1. monoclinic Sr$_2$Hf$_3$O$_8$ in C2/m, at 3 GPa: HSE06 calculated band gap 5.96 eV
2. hexagonal AuCu in P$\bar{6}$m2: LDA volume 14.3 Å³/atom [experiment: AuCu (P4/mmm): volume = 14.39 Å³/atom (diffraction)]
3. orthorhombic Sr$_2$Ag in Pnnm: OFR2 calculated band gap 0.00 eV
4. OII-HfO$_2$, -3% uniaxial strain along [010]: PBEsol (remark: without LO-TO splitting) highest zone-center phonon 700 cm-1 [experiment: unstrained HfO2 (P21/c): highest zone-centre phonon = 773 cm⁻¹ (Raman scattering)]
5. orthorhombic Cs$_3$RbBr$_4$ in Cmmm: PET-OMAD-S+D3(BJ) (machine-learned potential) shear modulus (Hill average) 6.02 GPa, Young's modulus (Hill average) 15.90 GPa, Poisson's ratio (Hill average) 0.320, longitudinal speed of sound in a polycrystal 2.398 km/s, transverse speed of sound in a polycrystal 1.235 km/s, elastic Debye temperature 118.2 K
6. trigonal HfMoSi$_2$C$_4$ in P3m1: HSE06 formation energy 0.09 eV/atom
7. NbRhCo4 in F-43m: PBEsol density of states within about 0.4 eV of the Fermi level 1.337 states/eV per atom, spin polarisation near the Fermi level -52.29 %, shear modulus (Hill average) 98.31 GPa, Young's modulus (Hill average) 259.5 GPa, elastic constant C11 366.0 GPa, elastic constant C12 176.9 GPa
8. triclinic Ca$_2$Al$_7$GaO$_{14}$ in P1: r²SCAN+D3(BJ)-ATM (remark: doubtful: it includes the strain energy of another functional's geometry) formation energy -3.21 eV/atom
9. NbCu2 in I4/mmm: rev-vdW-DF2 density of states within about 0.2 eV of the Fermi level 0.693 states/eV per atom, mean Fermi velocity 5.897 10⁵ m/s
10. orthorhombic Ga$_3$AlP$_3$N in Pmm2: PBEsol formation energy -0.44 eV/atom
11. trigonal YAlAs$_2$ in P3m1: PBEsol lowest optical phonon at the zone centre (negative if imaginary) 34.09 cm⁻¹, mean electronic relative permittivity 9.829, long-wavelength refractive index (mean over directions) 3.135
12. ScCu2GaO4 in P-3m1, at 4 GPa: PBEsol calculated smallest direct gap 1.684 eV
13. Mg2SnSiP4 in I-4: PBEsol calculated smallest direct gap 1.572 eV
14. orthorhombic Zr$_6$Mn$_2$FeRh$_3$ in Cmmm: r2SCAN volume 16.8 Å³/atom
15. monoclinic Mg$_3$ZrTi$_2$N$_6$ in C2/m: DD-RSH-CAM calculated band gap 1.77 eV
16. orthorhombic Ta$_3$W$_4$Mo in Pmm2: HSE06 calculated band gap 0.00 eV
17. rock-salt GaSb: PET-OMat-S (machine-learned potential) volume 24.1 Å³/atom
18. Co2AlSi in Immm: LDA calculated band gap 0.00 eV
19. Hg6ZnS2Se5 in R3m, +1.12% shear strain between [0001] and [1-100]: r2SCAN calculated band gap 0.00 eV
20. monoclinic ZnCdSn$_2$P$_2$As$_2$ in C2: HISS calculated band gap 1.34 eV
21. tetragonal Fr$_2$AgBiBr$_5$Cl in I4mm: r2SCAN mean electronic relative permittivity 4.405, long-wavelength refractive index (mean over directions) 2.099
22. rhombohedral In$_3$GaSe$_2$S$_2$ in R3m: rVV10 calculated band gap 0.25 eV
23. monoclinic Na$_4$Hg$_4$TeSe$_3$ in Cm: PBEsol formation energy -0.53 eV/atom
24. cubic MgAgPtZn in F$\bar{4}$3m: r2SCAN density 10.48 g/cm³, mean distance to the nearest neighbour 2.724 Å, lattice constant a 6.290 Å, mean distance from the Ag site to its 8 nearest neighbours 2.724 Å
25. hexagonal CoAl$_2$Si in P6$_3$/mmc: HSE06 formation energy -0.16 eV/atom
26. rhombohedral Ca$_2$Rh$_3$Sb in R$\bar{3}$m: r²SCAN-L volume 19.3 Å³/atom
27. orthorhombic TaW$_2$MoN$_4$ in Amm2: PBEsol+DMFT largest lasting moment of a d shell in the paramagnet 0.093 μB, largest instantaneous moment of a d shell 1.701 μB, mass enhancement of the quasiparticles 1.047
28. rhombohedral CoNiGeSi$_3$ in R3m: vdW-DF2 formation energy -0.04 eV/atom
29. monoclinic KSbS$_2$ in C2/c: r2SCAN (remark: without LO-TO splitting) highest zone-center phonon 335 cm-1
30. MoRh in P4/mmm: PET-OMat-S (machine-learned potential) formation energy -0.18 eV/atom
31. orthorhombic Ba$_2$Ag in Amm2: LDA density of states within about 0.2 eV of the Fermi level 0.974 states/eV per atom, mean Fermi velocity 3.058 10⁵ m/s
32. cubic RuNi$_7$ in Fm$\bar{3}$m: PBEsol formation energy 0.08 eV/atom